Simulation summary

With r2SCAN+SOC, we obtain for the (100) face of AgMoZr₆ (C2/m) (4.7 Å thin film) a WF of 3.82 eV.

In the lab, O3SrTi (Pm-3m) shows a band gap of 3.2 eV (powder, photoelectrochemical photocurrent spectrum). With DD-r2SCANH, we obtain for O₃SrTi (Imma) a calculated max. energy gap near EF of 3.785 eV and a calculated gap between the highest occupied and lowest unoccupied levels of 3.785 eV.

With HSE, we obtain for CaCdO₇V₂ (C2) a K0 of 85 GPa.

With GGA-PBEsol, we obtain for a substitutional F impurity at the O site in Au₅O₂Rb₇ (Immm) (sublattice concentration 1/4) a substitutional energy of -0.88 eV.